Calculated properties

PNCl2 [Cmc21] was studied in HSE06+D3, where its volume per atom equals 24.2 Å³/atom. As measured, PNCl2 (Pnma) has a volume of 22.48 Å³/atom (120 K, diffraction).
AlGa [Amm2] (1 + 1 superlattice) was studied in WC, where its electronic density of states near the Fermi level (within about 0.4 eV) equals 0.396 states/eV per atom.
NbTaAl [P63/mmc] was studied in HSE06, where its electronic density of states near the Fermi level (within about 0.4 eV) equals 0.508 states/eV per atom.
Within r2SCAN, Cs2AgF5 [P4/mmm] is found to have a lattice parameter a of 6.194 Å, a length of lattice vector c of 4.627 Å, a theoretical density of 4.383 g cm⁻³, a mean distance to the closest neighbouring atom of 2.299 Å and an average distance from Cs to its 10 nearest neighbors of 3.174 Å.
MgCdZn2Se4 [Pmm2] was studied in vdW-DF-C09, where its directionally averaged hole effective mass (harmonic mean) equals 0.310 mₑ.
Within r2SCAN, Ca2CdZnSe2S2 [Pm] (2 + 2 superlattice) is found to have an E_f of -1.40 eV/atom.
Within LAK, L12 trinickel silicide is found to have an electronic density of states near the Fermi level (within about 0.4 eV) of 0.643 states/eV per atom.
MoWCoNi [P4/nmm] (1 + 1 superlattice) was studied in r2SCAN (remark: doubtful), where its orbital part of the moment on the most strongly magnetic element equals 0.061 Bohr magnetons.
CaCuAuSn2 [P2/c] (2 + 2 superlattice) was studied in PBEsol, where its calculated bandgap equals 0.00 eV.
Cr4CoRh [F-43m] (1 + 1 superlattice) was studied in r2SCAN, where its volume per atom equals 11.7 Å³/atom.
Within mTASK, ZnSiO3 [R3c] is found to have a strong-absorption onset (α = 10 μm⁻¹) of 7.376 eV, a R(589 nm) of 7.588 %, a n at 589 nm of 1.760, an imaginary part of the refractive index at 589 nm of 0.000, a n at 193 nm of 1.985 and an imaginary part of the refractive index at 193 nm of 0.019. In experiments on ZnSiO3 (amorphous), the refractive index is 1.65 (at 589 nm).
Within PBEsol, CaCe3Se4 [Cmmm] is found to have a calculated bandgap of 0.00 eV.
Within PET-OMat-S (machine-learned potential), Ba3SrCa4Sn2Si2 [P1] (2 + 2 superlattice) is found to have a GH of 18.60 GPa, a modulus of elasticity (Hill average) of 45.89 GPa, a ν (Hill average) of 0.234, a polycrystalline longitudinal sound velocity of 3.769 km s⁻¹, a polycrystalline transverse sound velocity of 2.223 km s⁻¹ and a Debye temperature derived from elastic moduli of 224.1 K.
La2CoPdGe4Si2 [P4mm] (1 + 1 superlattice) was studied in r2SCAN, where its volume per atom equals 18.8 Å³/atom.
Within PBEsol, CaYSeS [P4mm] (2 + 2 superlattice) is found to have a volume per atom of 22.4 Å³/atom.
KRbGd2Se2S2 [P2/m] (1 + 1 superlattice) was studied in PBEsol, where its volume per atom equals 28.0 Å³/atom.
Within BEEF-vdW, NbIrCo2 [Ama2] (remark: doubtful) is found to have a volume per atom of 13.3 Å³/atom.
LaPdGaN [P4/nmm] was studied in PBEsol, where its E_f equals -1.02 eV/atom.
CoPtCu [C2/m] was studied in PBEsol, where its lattice parameter a equals 11.32 Å, its unit cell dimension b equals 2.635 Å, its length of lattice vector c equals 5.142 Å, its theoretical density equals 14.07 g cm⁻³, its mean distance to the closest neighbouring atom equals 2.547 Å and its lattice parameter β (conventional cell) equals 102.2 degrees.
InAl2GaAsPSb2 [P1] (2 + 2 superlattice) was studied in MN15 (remark: doubtful: differences from other cells or methods may come from unequal k-meshes, smearings or other settings), where its calculated bandgap equals 2.64 eV.
rocksalt zinc sulphide was studied in TPSS, where its electronic density of states near the Fermi level (within about 0.4 eV) equals 0.214 states/eV per atom.
WNi2 [Cmcm] was studied in SevenNet-0 (machine-learned potential), where its bulk modulus K equals 280 GPa.
BaCa2Mg [P4mm] was studied in HSE06, where its calculated bandgap equals 0.00 eV.
Within r2SCAN, Cu2SnSTe2 [Imm2] is found to have an E_f of -0.24 eV/atom.